Calculated properties

We ran DFT-PBE on BaTiO3 [Amm2] (-2% biaxial strain in the (001) plane) and found that its volume is 13.0 Å³/atom. When unstrained BaTiO3 (Amm2) is measured, the volume is 12.85 Å³/atom (diffraction).
When Pd2Co3Si10 [R-3m] is calculated with PET-OMat-S (machine-learned potential), the energy of formation is -0.36 eV/atom.
When Ga6PAs2Sb3 [P3m1] is calculated with DFT (r2SCAN), the bulk modulus is 61 GPa.
We ran HSE06@PBE on ordered Si0.5Ge2.5N4 [#6] and found that its theoretical band gap is 3.84 eV.
When Mn2CoO3 [#71] (under biaxial strain of -0.8% in the (001) plane) is calculated with rigid-ion Morse (force field), the volume is 10.4 Å³/atom.
When hcp Ru (at 6 GPa) is calculated with DFT-PBEsol, the lattice constant a is 2.674 Å, the lattice constant c is 4.229 Å, the density is 12.82 g/cm³, the mean distance to the nearest neighbour is 2.618 Å, the shortest distance from Ru to its first shell of neighbours is 2.618 Å and the longest distance from Ru to its first shell of neighbours is 2.674 Å. In the lab, Ru (P63/mmc) at ambient pressure shows a = 2.706, c = 4.282 Å (polycrystal, X-ray diffraction). In the lab, Ru (hcp, P63/mmc) at ambient pressure shows a density of 12.4 g/cm³ (293 K).
We ran PET-OMat-S (machine-learned potential) on CaMgMn2Bi4 [Pmm2] (at 4 GPa) and found that its volume is 24.1 Å³/atom.
We ran DFT (r2SCAN) on ordered In0.75Ga0.25P0.75Sb0.25 [#25] and found that its theoretical smallest direct gap is 0.261 eV.
We ran MACE-MPA-0+D3(BJ) (machine-learned potential) on ordered SnS1.8Se0.2 [#156] and found that its bulk modulus is 41 GPa.
When ordered GaP0.5Sb0.5 [#160] (under biaxial strain of +0.5% in the (0001) plane) is calculated with DFT-PBE, the lattice constant a is 4.167 Å, the lattice constant c is 20.35 Å, the density is 4.757 g/cm³, the mean distance to the nearest neighbour is 2.470 Å, the shortest distance from P to its first shell of neighbours is 2.381 Å and the longest distance from P to its first shell of neighbours is 2.507 Å.
When Zr3As [#194] is calculated with MS2, the density of states within about 0.2 eV of the Fermi level is 1.056 states/eV per atom.
When GaVC2 [#160] is calculated with PET-OMat-S (machine-learned potential), the bulk modulus is 155 GPa.
We ran hybrid DFT (HSE06) on Cs4BiNbCl12 [#166] and found that its theoretical smallest direct gap is 1.390 eV.
When Si3C [P-4m2] is calculated with PET-OMAD-S (machine-learned potential), the volume is 14.6 Å³/atom.
We ran DFT-PBE on ordered Hf0.5Zr0.5SiO4 [#47] and found that its energy of formation is -2.70 eV/atom.
We ran DFT (r2SCAN) on LaTiO3 [#156] and found that its energy of formation is -3.13 eV/atom.